In4PAs2Sb [I-4] was studied in PBEsol (remark: without LO-TO splitting), where its highest-frequency Γ mode without LO–TO splitting equals 293 cm-1.
Within PBEsol, AuAsO<sub>4</sub> [No. 15] (remark: doubtful: it relaxed to a cell whose proportions differ from the given one's by over 8%) is found to have an ε<sub>∞</sub> (isotropic average) of 4.194 and an isotropically averaged refractive index n(λ → ∞) of 2.048.
Within MACE-MPA-0 (machine-learned potential), Y2Ga [I4/mmm] (remark: without LO-TO splitting) is found to have a highest-frequency Γ mode without LO–TO splitting of 156 cm-1.
In2S2Se [Immm] was studied in PBEsol, where its bulk elastic modulus equals 49 GPa.
Within HSE12, In<sub>4</sub>BP<sub>4</sub>Sb [No. 160] (under 3 GPa pressure) (remark: doubtful) is found to have a density of states N(E) averaged over approximately E<sub>F</sub> ± 0.2 eV of 0.057 states/eV per atom.
Within PBEsol, orthorhombic magnesium silicon nitride [No. 33] (-1.2% uniaxial strain parallel to [100]) is found to have a strain-induced change in total energy of 1.121 meV atom⁻¹ and a uniaxial stress (tension positive) of -2.786 GPa.
In2SnI4 [C2/m] was studied in PBEsol, where its lowest zone-centre optic mode frequency (negative when imaginary) equals 29.63 cm-1, its ε<sub>∞</sub> (isotropic average) equals 6.947 and its isotropically averaged refractive index n(λ → ∞) equals 2.636.
Within PBEsol, CdKSbBrF<sub>5</sub> [No. 1] is found to have a lowest zone-centre optic mode frequency (negative when imaginary) of 46.36 cm-1, an ε<sub>∞</sub> (isotropic average) of 2.640 and an isotropically averaged refractive index n(λ → ∞) of 1.625.
Al<sub>2</sub>Se<sub>5</sub> [No. 87] was studied in HSE06, where its calculated band gap equals 2.43 eV.
Nb<sub>3</sub>CN<sub>2</sub> [No. 8] was studied in HSE06, where its calculated band gap equals 0.00 eV.
Within PBEsol, chalcopyrite magnesium silicon phosphide is found to have a calculated band gap of 1.15 eV. Experimentally, it has a band gap of 2.34 eV (chalcopyrite, UV-vis-NIR transmittance).
IrRh<sub>3</sub> [No. 221] (-3% uniaxial strain parallel to [001]) was studied in r2SCAN, where its calculated band gap equals 0.00 eV.
GaYO<sub>2</sub>Te [No. 99] was studied in HSE06 (remark: without LO-TO splitting), where its highest-frequency Γ mode without LO–TO splitting equals 511 cm-1.
Cd<sub>2</sub>Hg<sub>2</sub>Ba<sub>3</sub>As<sub>4</sub> [No. 164] was studied in MACE-MPA-0 (machine-learned potential), where its volume equals 30.1 Å³/atom.
In<sub>2</sub>ScYN<sub>4</sub> [No. 99] ((001) plane strained biaxially by -2%) was studied in HISS (remark: without LO-TO splitting), where its highest-frequency Γ mode without LO–TO splitting equals 643 cm-1.
Within HSE06, NbCaBa<sub>2</sub>O<sub>6</sub> [No. 12] is found to have a calculated band gap of 0.00 eV.